Computed values

Q: What does DFT (LDA) give for Sr3CaCu2Sb2 in P-4m2?
A: The energy of mixing ΔE_mix (reference states: Sr₂CuSb and Ca₂CuSb, both in space group Fm-3m) is 9.050 meV per atom.

Q: What does hybrid DFT (HSE06) give for a neutral missing In atom in orthorhombic intermetallic MgRhIn₂ in Cmcm (supercell size: 24 atoms)?
A: The density of states N(E) averaged over approximately EF ± 0.4 eV is 0.312 states/eV per atom.

Task: estimate the SevenNet-0 (machine-learned potential) result for Pb at the Ge position in trigonal tantalum germanide TaGe₂ in P3₂12 (1 of 18 replaced).
Answer: ΔE_sub 1.93 eV

Task: estimate the DFT (r2SCAN) result for Se at the Bi position in monoclinic iridium silver bismuth oxide IrAgBi₂O₈ in P2/m (1 of 4 replaced).
Answer: cell length a 4.734 angstrom, length of lattice vector b 6.888 angstrom, c-axis lattice parameter 4.836 angstrom, mean dopant–neighbour distance over the 6 closest atoms 2.112 angstrom and change in average atomic volume -0.548 %

Q: What does r2SCAN+SOC give for trigonal intermetallic Mg₂Pd₄In₃ in P-3m1?
A: The calculated band-gap energy is 0.00 eV.

Task: estimate the rVV10 result for black phosphorus (P).
Answer: atomic volume 20.4 Å³ per atom
When P (Cmce) is measured, the volume is 19.03 Å³/atom (293 K, diffraction).

Task: estimate the DFT (LDA) result for tetragonal sodium zinc tin sulfide Na₂ZnSnS₄ in I-42m.
Answer: elastic constant C33 76.17 GPa, elastic constant C44 1.81 GPa, frequency of the highest optical mode at Γ in the computed cell 346.1 1/cm and Poisson's ratio (Voigt–Reuss–Hill average) 0.422

Q: What does rVV10 give for monoclinic niobium chromium sulfide NbCrS₅ in P2₁/m?
A: The E_form is -0.87 eV atom⁻¹.

Q: What does hybrid DFT (HSE06) give for a (11-20)-oriented hexagonal nickel carbide Ni₃C surface in P6₃22 (6.8 Å slab)?
A: The density of states N(E) averaged over approximately EF ± 0.2 eV is 0.365 states/eV per atom.

Task: estimate the BEEF-vdW result for a neutral missing Pd atom in rhombohedral palladium gold phosphide Pd₃AuP₈ in R-3 (supercell size: 24 atoms).
Answer: density of states N(E) averaged over approximately EF ± 0.4 eV 0.374 states/eV per atom

Q: What does MACE-MPA-0 (machine-learned potential) give for the (10-10) surface of CuIn6Sb2 in P-62m (6.8 Å film)?
A: The surface formation energy is 0.28 J m⁻².

Q: What does hybrid DFT (HSE06) give for a (10-11)-oriented hexagonal TiZnO₃ surface (4.2 Å slab)?
A: The surface formation energy is 0.73 J m⁻².

Q: What does hybrid DFT (HSE06) give for a (010)-oriented monoclinic GeSiN₂O surface in Cc (5.6 Å slab)?
A: The calculated band-gap energy is 3.51 eV.

Q: What does DFT-PBEsol give for Y3Cu2 in Cmmm?
A: The bulk modulus is 62 GPa.

Q: What does hybrid DFT (HSE06) give for In at the Al position in tetragonal intermetallic BaZn₂AlSn in I4mm (1 of 5 replaced)?
A: The ΔE_sub is -0.23 eV.

Q: What does BEEF-vdW give for a film with its surfaces parallel to the (010) planes of intermetallic La₃Bi₇ (roughly 13 Å in thickness, outermost Bi sites occupied by Sb)?
A: The work function Φ is 3.66 eV.

Q: What does HISS give for tetragonal intermetallic TiTa₂Ru₅Al₂ in P4/mmm?
A: The calculated band-gap energy is 0.00 eV.

Q: What does DFT (r2SCAN) give for monoclinic intermetallic Ca₂Cu₂Sn in C2/c?
A: The E_form is -0.39 eV atom⁻¹.

Task: estimate the HSE03+SOC result for a (110)-oriented tetragonal intermetallic Sr₂MgAg surface in P4/mmm (11.1 Å slab).
Answer: calculated band-gap energy 0.00 eV

Task: estimate the DFT-PBEsol result for a neutral Ti vacancy (next to 8 Ti and 6 W) in TiW in Pmmn (32-atom cell, Ti-rich).
Answer: E_f 2.63 eV

Q: What does DFT (r2SCAN) give for neutral interstitial H in rhombohedral intermetallic Zn₁₃Al₂ in R-3m (supercell size: 30 atoms)?
A: The maximum displacement of a host atom from its unrelaxed position is 0.044 angstrom.

Task: estimate the vdW-DF result for tetragonal TiRb₂Br₂Cl₄ in I4/mmm.
Answer: bulk modulus 14 GPa

Q: What does DFT-PBEsol give for a film with its surfaces parallel to the (100) planes of IrPTe (thickness: approx. 10 Å, indexing: ordered cell, substitution: Se for outermost Te)?
A: The density of states N(E) averaged over approximately EF ± 0.2 eV is 0.458 states/eV per atom.

Q: What does MACE-MPA-0 (machine-learned potential) give for an isolated sheet of Sn₃Te₂S₄?
A: The E_form is -0.28 eV atom⁻¹.

Task: estimate the r2SCAN+D3(BJ) result for Cr substituting for Ge in GeS2 in P42/nmc (1 in 8).
Answer: cell length a 3.486 angstrom, c-axis lattice parameter 10.89 angstrom, mean dopant–neighbour distance over the 4 closest atoms 2.182 angstrom and change in average atomic volume -0.467 %

Task: estimate the hybrid DFT (HSE06) result for a neutral missing S atom (next to 6 Sr) in trigonal strontium yttrium sulfide Sr₂YS₃ in P-3m1 (24-atom supercell, elemental reference states) (remark: doubtful: it includes the strain energy of another functional's geometry).
Answer: E_f 4.94 eV

Q: What does hybrid DFT (HSE06) give for a (010)-oriented orthorhombic zirconium zinc silicide Zr₂ZnSi surface in Amm2 (3.8 Å slab)?
A: The density of states N(E) averaged over approximately EF ± 0.2 eV is 0.575 states/eV per atom.

Task: estimate the PBE0 result for C at the O position (site 4 of 4) in monoclinic TaLaO₄ (1 of 16 replaced).
Answer: calculated maximum gap around the Fermi energy 3.097 eV, calculated energy gap between occupied and unoccupied states 3.097 eV, total spin magnetic moment of the cell 2 Bohr magnetons and largest atomic spin magnetic moment 0.737 Bohr magnetons

Q: What does DFT-PBEsol give for Fe substituting for Rh in Mg2RhCoSb2 in C2/c (1 in 4)?
A: The cell length a is 8.448 angstrom, the length of lattice vector b is 12.35 angstrom, the c-axis lattice parameter is 5.972 angstrom, the mean dopant–neighbour distance over the 12 closest atoms is 2.784 angstrom and the change in average atomic volume is -0.589 %.

Q: What does PET-OMat-S (machine-learned potential) give for a (010)-oriented orthorhombic barium gallium germanide Ba₃Ga₂Ge₂ surface in Immm (7.5 Å slab)?
A: The surface formation energy is 0.58 J m⁻².

Task: estimate the hybrid DFT (HSE06) result for vanadium at the Nb position (site 2 of 5) in tetragonal intermetallic Nb₁₄MoIn in P4/mmm (1 of 28 replaced).
Answer: ΔE_sub 0.46 eV

Q: What does SevenNet-0 (machine-learned potential) give for a (001)-oriented orthorhombic cesium mercury gallium selenide CsHg₂GaSe₄ surface in I222 (13.7 Å slab)?
A: The surface formation energy is 0.06 J m⁻².